DFT results

Within HSE06 hybrid DFT, MgV2O5 (Cmcm, #63) is found to have a cell volume per atom of 12.6 A^3/atom.

Within HSE06 hybrid DFT, CuGa2AsSe2 (I-4m2) is found to have a cell volume per atom of 22.4 A^3/atom.

Within r2SCAN+U, CaMn2O4 marokite is found to have a cell volume per atom of 10.9 A^3/atom. When it is measured, the volume is 10.91 Å³/atom (300 K, diffraction).

AgGeON (Pmc21, #26) was studied in HSE06 hybrid DFT, where its cell volume per atom equals 15.1 A^3/atom.

ScInO3 (P63/mmc, #194) was studied in r2SCAN meta-GGA, where its cell volume per atom equals 12.9 A^3/atom.

Cu2MgIn2S5 (C2221, #20) was studied in HSE06 hybrid DFT, where its cell volume per atom equals 21.8 A^3/atom.

Within r2SCAN meta-GGA, NaAuGe (Pnma) is found to have a cell volume per atom of 20.2 A^3/atom. As measured, NaAuGe (Imm2) has a volume of 20.09 Å³/atom (diffraction).

GdV2O4 (I41/amd, #141) was studied in r2SCAN meta-GGA, where its cell volume per atom equals 11.4 A^3/atom.